Computed values

tetragonal WNbC2 in P4/mmm, tetragonal by r2SCAN => C13 163.9 GPa, C33 734.4 GPa, C44 167.2 GPa, νH 0.261, longitudinal wave velocity of the polycrystalline aggregate 7.324 km/s, polycrystalline shear wave velocity 4.163 km/s
tetragonal potassium tetrafluorogallate (KGaF4) in I-4m2, tetragonal by PBE => C13 8.31 GPa, C33 25.47 GPa, C44 4.66 GPa
tetragonal SrZrO2Te in P4/mmm, tetragonal by r2SCAN+D3(BJ) => C13 19.33 GPa, C33 139.6 GPa, C44 21.45 GPa, νH 0.271
rhombohedral bismuth sulfide (Bi2S3) in R-3m, rhombohedral by PBE+D3(BJ) => C13 22.03 GPa, C33 41.23 GPa, C44 23.87 GPa, νH 0.239
trigonal YLuAl2O6 in P-3m1, trigonal by PBE => C13 143.4 GPa, C33 273.1 GPa, C44 129.6 GPa, νH 0.288, longitudinal wave velocity of the polycrystalline aggregate 7.074 km/s, polycrystalline shear wave velocity 3.857 km/s
ZrTiCN in P4/mmm by r2SCAN => C13 115.4 GPa, C33 495.7 GPa, C44 172.5 GPa, νH 0.208, longitudinal wave velocity of the polycrystalline aggregate 9.165 km/s, polycrystalline shear wave velocity 5.564 km/s [experiment: ZrTiCN (alloy, Fm-3m): Poisson's ratio = 0.21 (sound velocity)]
tetragonal yttrium tantalate (YTaO4) in I41md, tetragonal by PBE => C13 112.2 GPa, C33 375.5 GPa, C44 77.46 GPa, νH 0.331, longitudinal wave velocity of the polycrystalline aggregate 6.217 km/s, polycrystalline shear wave velocity 3.128 km/s
trigonal In3Ga2AlAs6 in P3m1, trigonal by r2SCAN => C13 31.03 GPa, C33 139.3 GPa, C44 28.08 GPa, νH 0.270, estimated Vickers hardness (empirical correlation) 5.236 GPa, longitudinal wave velocity of the polycrystalline aggregate 4.603 km/s
cadmoselite (cadmium selenide) by r2SCAN => C13 37.43 GPa, C33 83.18 GPa, C44 13.03 GPa, νH 0.368, longitudinal wave velocity of the polycrystalline aggregate 3.614 km/s, polycrystalline shear wave velocity 1.653 km/s [experiment: C13 = 38.9 GPa (hexagonal, single crystal, 298 K), C33 = 84.3 GPa, C44 = 13 GPa (hexagonal, 298 K, ultrasound), Poisson's ratio = 0.37, longitudinal speed of sound = 3.63 km/s, transverse speed of sound = 1.54 km/s (300 K)]
tetragonal SnNbGe2 in P-4m2, tetragonal by RPBE => C13 45.84 GPa, C33 64.25 GPa, C44 5.57 GPa, νH 0.441, longitudinal wave velocity of the polycrystalline aggregate 3.442 km/s, polycrystalline shear wave velocity 1.116 km/s
rhombohedral Al4TeSe2S in R3m, rhombohedral by LDA => C13 10.79 GPa, C33 33.49 GPa, C44 9.39 GPa, νH 0.244
Al3AsSb2 in P3m1 by LDA => C13 31.56 GPa, C33 121.6 GPa, C44 30.75 GPa